HSE06 predicts that a Cd atom occupying an In lattice site (Cd(In)) in cubic UNi4In in F-43m (1 of 4 replaced) (remark: doubtful: the cells may be in different spin or electronic states, so their differences needn't come from the stated change) has a density of states within about 0.4 eV of the Fermi level of 0.452 states/eV per atom, a spin polarisation near the Fermi level of -12.44 %, a net spin moment of the cell of 11.36 μB and a largest spin moment on one atom of 0.964 μB. r²SCAN predicts that the (10-11) surface of Y2Se3 in R-3c (5.9 Å film) has an ionization energy of 5.43 eV. r2SCAN-L gives monoclinic Y4AsP2 in P21/m a density of states within about 0.4 eV of the Fermi level of 0.583 states/eV per atom. HSE06+D3(BJ) predicts that a Ge atom occupying an In lattice site (Ge(In)) (next to 5 Te) in monoclinic In4SSe2Te3 in Cm (1 of 12 replaced) (remark: doubtful: the cells may differ in a second way, such as a distortion that only some of them made, so their differences needn't come from the stated change) has a density of states within about 0.4 eV of the Fermi level of 0.208 states/eV per atom. HSE06 gives the rhombohedral MoPd4(10-11) surface in R-3m (4.7 Å thin film) (remark: doubtful: it includes the strain energy of another functional's geometry) a surface energy of 1.63 J/m2. PBEsol predicts that a Sr atom occupying a Ba lattice site (Sr(Ba)) (6-fold site) in monoclinic Ba3MoO6 in C2/m (1 of 12 replaced) has a substitution energy of -0.68 eV. PBEsol predicts that a slab model of the (010) surface of Ca6Pt5Ag (approx. thickness: 7 Å, orientation: {110} (parent cubic basis), substitution: Mg for outermost Ca) has a mean distance to the nearest neighbour of 2.804 Å, a height between the outermost atoms of 4.509 Å and a distance from a replaced site to the nearest atom of the rest of the film of 2.802 Å. LDA predicts that monoclinic ZnInGeAs3 in Cm has a density of states within about 0.2 eV of the Fermi level of 0.046 states/eV per atom. TM gives Cd substituting for Al (site 3 of 3) in In2Ga2Al3As7 in Cm (1 in 9) (remark: doubtful: it includes the strain energy of another functional's geometry) a substitution energy of 1.36 eV. r²SCAN predicts that tetragonal MgEr2 in I4/mmm has a net moment of 2.27 μB/atom. Measurements on MgMoO4 (C2/m) find an optical gap of 4.97 eV (the energy at which the edge's Urbach tails converge, from 100 to 500 K, by optical absorption, on a single crystal). PBEsol predicts that a Zr atom occupying a Mg lattice site (Zr(Mg)) in wolframite-type magnesium molybdate in P2/c (1 of 4 replaced) has a calculated widest gap near the Fermi level of 2.476 eV and a calculated gap between filled and empty levels of 0.000 eV. r²SCAN gives a Pb atom occupying a Tl lattice site (Pb(Tl)) (site 1 of 2) in rhombohedral RbLaTl2I6 in R3 (1 of 6 replaced) a lattice constant a of 8.736 Å, a lattice constant c of 22.72 Å, a mean distance from the doped site to its 6 nearest neighbours of 3.261 Å and a change in volume per atom of -1.736 %.